ZnMgO2 (Cm)
functional: GGA-PBEsol
highest zone-centre vibration of the computed cell: 546.2 cm⁻¹

AuAg2Pd6Mg3 (C2/m)
functional: PET-OMAD-S (machine-learned potential)
energy of formation: -0.5 eV per atom

TaMgN2 (I4_1/amd)
functional: MACE-MPA-0 (machine-learned potential)
remark: without LO-TO splitting
top optical phonon: 508 cm⁻¹

InGeO3 (P-31m)
functional: WC
energy of formation: -1.5 eV per atom

beta-YDS, under biaxial strain of -0.75% in the (100) plane
functional: vdW-DF3-opt2
volume: 13 Å³ per atom
experiment: unstrained Y2Si2O7 (C2/m): volume = 12.92 Å³/atom (280 K, diffraction)

Cd4MgSe5 (I-4)
functional: GGA-PBEsol
remark: without LO-TO splitting
top optical phonon: 272 cm⁻¹

Cr7Mo (I4/mmm)
functional: SCAN
density of states within about 0.2 eV of the Fermi level: 0.611 states/eV per atom

Pd2Ta (Immm)
functional: optB88-vdW
density of states within about 0.2 eV of the Fermi level: 0.596 states/eV per atom
mean Fermi velocity: 5.133 10⁵ m/s
Drude plasma energy (mean over directions): 5.354 eV
resistivity times mean free path, ρλ (mean over directions): 9.754 10⁻¹⁶ Ω m²